1. Sc3VO4Br4 [Fmm2], external pressure of 3 GPa: vdW-DF2 largest atomic spin magnetic moment 1.800 μ_B
2. SrAg5 [F-43m]: hybrid DFT (HSE06) V/N 21.6 A^3/atom; vs expt.: SrAg5 (P6/mmm): volume 21.47 Å³/atom (diffraction)